DFT results

crystal  symmetry  method  remark  calculated energy gap [eV]  experiment
AgAsS  Pnma  r²SCAN+rVV10  -  0.10  -
B3NO6  C2  HSE06  -  2.97  -
intermetallic La2CoZn4  P4/nmm  r²SCAN  -  0.00  -
rock-salt calcium monoselenide  -  r²SCAN  -  2.52  band gap 3.85 eV
Ag2Cu2O5Se  P-1  r²SCAN+rVV10  -  0.79  -
magnesium cadmium iridium oxide MgCd2IrO6  P21/c  HSE06  -  1.25  -
lanthanum technetium oxide La2Tc3O9  P-3c1  HSE06  -  2.74  -
trivanadium heptaoxide (V3O7)  I4/mmm  r²SCAN  -  0.00  -
calcium gold antimonide Ca4AuSb3  C2/m  r²SCAN  -  0.63  -
cobalt monophosphide (CoP)  P63/mmc  r²SCAN+rVV10  -  0.00  -
MgAl2S4  I-4  r²SCANh  -  4.45  MgAl2S4 (Pnma): band gap 4.33 eV (single crystal, 13 K, optical absorption)
sodium magnesium scandium telluride Na2MgSc2Te5  C2/m  r²SCAN+rVV10  -  1.01  -
magnesium mercury zinc sulfide MgHgZn2S4  I-4  HSE06  -  2.60  -
petzite (Ag3AuTe2)  -  r²SCAN+rVV10  -  0.23  band gap 0.58 eV (cubic petzite, powder, 300 K, UV-Vis-NIR diffuse reflectance)
Ge2WO5  Cc  r²SCAN+rVV10  -  2.12  -
Al3C2N  P21/m  r²SCAN  -  0.46  -
cadmium tantalum nitride Cd2TaN3  Cmc21  r²SCANh  -  2.19  -
Bi3GaTe6  P21/c  r²SCAN+rVV10  without spin-orbit coupling  0.85  -
SiNBr  Pca21  rev-vdW-DF2  -  4.16  -
iron(III) phosphate (FePO4)  P-1  r²SCANh  -  3.60  -
CsVWO6  Cc  HSE06  -  4.14  -
strontium aluminum oxide Sr2Al2O5  Pbca  r²SCAN  -  4.94  -
C2N4Zr  Pbcn  r²SCAN+rVV10  -  1.58  -
PbSn6GeS8  R3  optB88-vdW  -  0.93  -
scandium manganese phosphide ScMn3P3  R3m  r²SCAN+rVV10  -  0.00  -
BHMg2O4  Pnma  HSE06  -  6.49  -
CsRuClO6  P-1  r²SCAN  -  0.51  -
indium tantalum sulfide InTaS4  P21/c  HSE06+D3  -  1.17  -
cobalt titanium nitride CoTi2N2  P4/nmm  r²SCAN  -  0.00  -
hafnium tantalum gallium silicide Hf3TaGaSi  C2  HSE06  -  0.00  -
nickel orthophosphate (Ni3(PO4)2)  R-3m  r²SCANh  -  4.21  Ni3(PO4)2 (P21/c): band gap 4.74 eV (powder, diffuse reflectance)
cuprite-type argentous oxide  -  r²SCAN  -  0.24  band gap 1.2 eV